Calculated properties

formula  space group  method  remark  result  expt.
CdNpF6  P21/m  DFT-r2SCAN  the magnetic order is undecided  max. atomic moment 2.58 Bohr magnetons; saturation magnetization 0.00 T; E(lowest non-FM order) − E(FM) 0.0 meV per magnetic atom  -
Ni21Ru2B6  Fm-3m  DFT-PBEsol  -  max. atomic moment 0.66 Bohr magnetons; saturation magnetization 0.16 T; magnitude of the spin polarization at the Fermi level 6 %; E(lowest non-FM order) − E(FM) 10 meV per magnetic atom  -
GdCr2Si2  I4/mmm  DFT-r2SCAN  -  max. atomic moment 7.08 Bohr magnetons; magnitude of the spin polarization at the Fermi level 25 %; E(lowest non-FM order) − E(FM) -229 meV per magnetic atom  -
Co8Ni3Cu3  P-6m2  DFT-r2SCAN  the magnetic order is undecided  max. atomic moment 1.93 Bohr magnetons; saturation magnetization 0.00 T; magnitude of the spin polarization at the Fermi level 0.0 %; E(lowest non-FM order) − E(FM) -1 meV per magnetic atom  -
K14Co8O23  C2/m  r2SCAN+U  -  max. atomic moment 2.85 Bohr magnetons; saturation magnetization 0.00 T; E(lowest non-FM order) − E(FM) -296 meV per magnetic atom  -
Hg3MnTe4  P-43m  DFT-r2SCAN  -  max. atomic moment 4.37 Bohr magnetons; saturation magnetization 0.00 T; E(lowest non-FM order) − E(FM) -19 meV per magnetic atom  -
LiFeTiI6  C2  r2SCAN+U+rVV10  -  max. atomic moment 3.63 Bohr magnetons; saturation magnetization 0.00 T; E(lowest non-FM order) − E(FM) -3 meV per magnetic atom  -
Ba3Mn2Ni4As6  Fmmm  DFT-r2SCAN  -  max. atomic moment 3.70 Bohr magnetons; saturation magnetization 0.00 T; magnitude of the spin polarization at the Fermi level 0.0 %; E(lowest non-FM order) − E(FM) -104 meV per magnetic atom  -
ZrMnP  P-62m  DFT-PBE  -  max. atomic moment 1.58 Bohr magnetons; saturation magnetization 0.09 T; magnitude of the spin polarization at the Fermi level 15 %; E(lowest non-FM order) − E(FM) -56 meV per magnetic atom  ZrMnP (Pnma): net moment = 0.633 μB/atom (at 50 K, by magnetometry, on a single crystal)
EuAuP  P63/mmc  DFT-r2SCAN  -  max. atomic moment 6.84 Bohr magnetons; saturation magnetization 1.24 T; magnitude of the spin polarization at the Fermi level 88 %; E(lowest non-FM order) − E(FM) 12 meV per magnetic atom  -
CsNi3Se2S2  P-3m1  DFT-PBE  -  max. atomic moment 0.16 Bohr magnetons; saturation magnetization 0.04 T; magnitude of the spin polarization at the Fermi level 57 %; E(lowest non-FM order) − E(FM) 0.0 meV per magnetic atom  -
RbCuCrF6  C2  r2SCAN+rVV10  -  max. atomic moment 2.34 Bohr magnetons; saturation magnetization 0.00 T; E(lowest non-FM order) − E(FM) -14 meV per magnetic atom  -
Cd2CrSbO6  P21/c  DFT-PBE  -  max. atomic moment 2.39 Bohr magnetons; saturation magnetization 0.30 T; E(lowest non-FM order) − E(FM) 5 meV per magnetic atom  -
LiOsBrF5  P4/n  DFT-r2SCAN  -  max. atomic moment 1.34 Bohr magnetons; saturation magnetization 0.00 T; E(lowest non-FM order) − E(FM) -22 meV per magnetic atom  -
Mn4Fe2BeSi2  Amm2  DFT-r2SCAN  -  max. atomic moment 3.20 Bohr magnetons; saturation magnetization 1.85 T; magnitude of the spin polarization at the Fermi level 21 %; E(lowest non-FM order) − E(FM) 43.8 meV per magnetic atom  -
Cm3Pd2Ga5Al4  Immm  DFT-r2SCAN  the magnetic order is undecided  max. atomic moment 7.01 Bohr magnetons; saturation magnetization 0.97 T; magnitude of the spin polarization at the Fermi level 9 %; E(lowest non-FM order) − E(FM) 2 meV per magnetic atom  -